DFT results

[SevenNet-0 (machine-learned potential)] In5La4Se13 (Pbam, #55) (remark: without LO-TO splitting): highest phonon wavenumber at q = 0 (without LO–TO splitting) = 190 cm⁻¹
[DFT-r2SCAN] Ti4MoCN2 (P-6m2): volume = 12 Å3/atom
[DFT-r2SCAN] NbPt3 (I4/mmm, #139), +2.4% equibiaxial strain in (001): lattice parameter a = 4.035 Å, lattice parameter c = 7.853 Å, density ρ = 17.61 g/cc, avg. NN distance r_NN = 2.815 Å, shortest bond length from Pt to its first coordination sphere = 2.815 Å, longest Pt–neighbour distance in the first coordination sphere = 2.853 Å
[PET-OMat-S (machine-learned potential)] Al5Cu2Ni2Rh (P4mm, #99): B_0 = 146 GPa
[TASK] CTe2 (P42/mnm, #136): theoretical energy gap = 1.8 eV
[EAM (force field)] AgMo4 (I4/m, #87): elastic stiffness coefficient c44 = 100.5 GPa, Hill-averaged Poisson ratio = 0.280, v_L (polycrystal) = 5.659 km s⁻¹, aggregate shear-wave velocity V_S = 3.130 km s⁻¹, Debye temperature from elastic constants = 410.5 K
[r2SCAN0] Cs3AlF6 (I4/mmm): theoretical minimum direct energy gap = 8.976 eV
[HLE17] Mg4S2SeTe (P-4m2): electron effective mass = 0.30 m0
[DFT-HSE06] cubic HfO2: theoretical minimum direct energy gap = 5.413 eV [measured: HfO2 (monoclinic, P21/c): smallest direct gap 5.61 eV (powder, 300 K, diffuse reflectance)]
[DFT-HSE06] AgCuHfRb2Te4 (C222, #21), at p = 4 GPa: theoretical minimum direct energy gap = 2.219 eV
[DFT-PBEsol] C2Mn2Y (I4/mmm, #139), AFM, alternating (110) planes: volume = 11 Å3/atom
[MACE-MPA-0 (machine-learned potential)] Al8Cu2Ni2RuW3 (Fmmm, #69): formation energy from the elements = -0.2 eV atom⁻¹
[PET-MAD-S 1.6+D3(BJ) (machine-learned potential)] C14H30Cl2N4O8 (P1, #1), at p = 4 GPa (remark: without LO-TO splitting): highest phonon wavenumber at q = 0 (without LO–TO splitting) = 3506 cm⁻¹
[DFT (LDA)] C3HfSiTi3 (R3m, #160), ε = +1% along [0001], all other strain components zero: electronic density of states near the Fermi level (within about 0.2 eV) = 0.310 states/eV per atom
[DFT-HSE06] chalcopyrite ZnGeP2 (I-42d), -0.5% biaxial strain in the (110) plane: electron effective mass = 0.33 m0
[DFT-r2SCAN] Mo2Nb3W2 (R-3m, #166): theoretical energy gap = 0.0 eV